Simulation summary

Ga$_{3}$As$_{2}$Sb (space group I$\bar{4}$m2, tetragonal) was studied in PBE0, where its calculated band-gap energy equals 1.48 eV.
Within DFT (LDA), Ti$_{5}$HfN$_{6}$ (space group C2/m, monoclinic) (-0.8% (010) biaxial strain) is found to have an average volume per atom of 9.4 A^3/atom.
Ruddlesden-Popper SnSr$_{2}$O$_{4}$ (space group I4/mmm, tetragonal) (+1.6% (110) biaxial strain, out-of-plane dimension fixed) was studied in DFT (r2SCAN), where its electron band mass equals 0.36 m_0.
In the lab, Ni (Fm-3m) shows a saturation moment per atom of 0.6 μB (bulk). Within DFT (LDA), Ni (space group Cmcm, orthorhombic) is found to have a net spin moment of 0.61 μ_B/atom.
VHfSr$_{3}$O$_{7}$ (space group I4mm, tetragonal) was studied in DFT (r2SCAN) (remark: doubtful: it includes the strain energy of another functional's geometry), where its ΔH$_{f}$ equals -3.31 eV atom⁻¹.
Li2AgAlN2 (space group Pmn21) (at 3 GPa) was studied in PET-OMat-S (machine-learned potential), where its average volume per atom equals 10.4 A^3/atom.
AgK$_{2}$SbBr$_{6}$ (space group Fm$\bar{3}$m, cubic) (fixed K$_{2}$AgSbCl$_{6}$ cell) was studied in HSE06@PBE, where its calculated band-gap energy equals 1.11 eV.
Bi$_{4}$AuGd$_{2}$ (space group P$\bar{4}$m2, tetragonal) was studied in DFT (PBEsol), where its density of states within about 0.2 eV of the Fermi energy equals 0.615 states/eV per atom, its spin polarisation in the vicinity of the Fermi level equals -17.79 % and its largest atomic spin magnetic moment equals 6.740 Bohr magnetons.
As measured, unstrained Ge2N2O (Cmc21) has a volume of 13.68 Å³/atom (diffraction). Ge$_{2}$N$_{2}$O (space group Cmc2$_{1}$, orthorhombic) (-1.5% [001] uniaxial strain) was studied in vdW-DF-C09, where its average volume per atom equals 13.4 A^3/atom.
Within AM05, GeSiO4 (space group P-421m) (+2.4% biaxial strain in the (100) plane) is found to have a m$_{h}$* (harmonic average over directions) of 1.407 m_0.
cubic BaTiO3 (space group Pm-3m) (+1.5% shear strain between [110] and [001]) was studied in rigid-ion Morse (force field), where its E$_{strained}$ − E$_{unstrained}$ equals 1.175 meV atom⁻¹ and its τ equals 1.958 GPa.
Within DFT (PBE), W$_{2}$GaCuO$_{8}$ (space group P2, monoclinic) (-1% [100] uniaxial strain) is found to have a lattice parameter a of 4.622 Å, a length of lattice vector b of 5.748 Å, a unit cell dimension c of 5.005 Å, a density of 7.857 g cm⁻³, an average distance from each atom to its closest neighbor of 1.902 Å and a shortest O nearest-neighbour distance of 1.826 Å.
Pd3Ni3GeSi2 (space group P-6) (at 16 GPa) was studied in DFT (LDA), where its density of states within about 0.2 eV of the Fermi energy equals 0.226 states/eV per atom.
Within DFT (PBEsol), Co3Ge2Se2 (space group R-3m) is found to have a density of states within about 0.2 eV of the Fermi energy of 0.661 states/eV per atom.
HfZr3O8 (space group Amm2) (-0.5% biaxial strain in the (001) plane) was studied in DFT (PBE), where its lattice parameter a equals 3.597 Å, its length of lattice vector b equals 7.190 Å, its unit cell dimension c equals 10.56 Å, its density equals 7.056 g cm⁻³, its average distance from each atom to its closest neighbor equals 2.069 Å and its shortest Hf nearest-neighbour distance equals 2.059 Å.
Within PET-OMat-S (machine-learned potential), SnCdW$_{6}$Se$_{6}$ (space group P$\bar{6}$, hexagonal) is found to have an average volume per atom of 21.7 A^3/atom.
Within BLYP, hexagonal Ni2In (space group P63/mmc) (at 12 GPa) (remark: doubtful: the average over energy may be far from the value at the Fermi level itself, and can even change the other way) is found to have a density of states within about 0.2 eV of the Fermi energy of 0.586 states/eV per atom.
Within PBEsol+D3, ordered Hg$_{0.2}$Zn$_{0.8}$Se$_{0.8}$Te$_{0.2}$ (space group Imm2, orthorhombic) (+1.2% (001) biaxial strain) is found to have a m$_{h}$* (harmonic average over directions) of 0.167 m_0, an E$_{strained}$ − E$_{unstrained}$ of 1.231 meV atom⁻¹ and an avg. in-plane stress (+ = tension) of 0.667 GPa.
SnK$_{2}$Te$_{3}$ (space group Cmce, orthorhombic) was studied in WC, where its calculated minimum direct band gap equals 0.930 eV.
Within SevenNet-0 (machine-learned potential), SnGeSi4N8 (space group Pm) (remark: without LO-TO splitting) is found to have a top zone-centre optical mode of 1001 cm⁻¹.
D022 TaAl3 (space group I4/mmm) (on the lattice of MoAl3) was studied in WC, where its density of states within about 0.2 eV of the Fermi energy equals 0.147 states/eV per atom.
Within DFT (PBEsol), ordered Hf$_{0.5}$Zr$_{0.5}$Ge$_{0.5}$Sn$_{0.5}$O$_{4}$ (space group I$\bar{4}$, tetragonal) is found to have an electron band mass of 0.49 m_0.
TiSSe (space group P3m1, trigonal) (fixed HfSSe cell) was studied in PBE+D3(BJ), where its elastic stiffness constant C$_{44}$ equals 8.78 GPa.
AlGaCO (space group P6$_{3}$mc, hexagonal) (fixed InAlCO cell) was studied in hybrid DFT (HSE06), where its calculated band-gap energy equals 1.28 eV.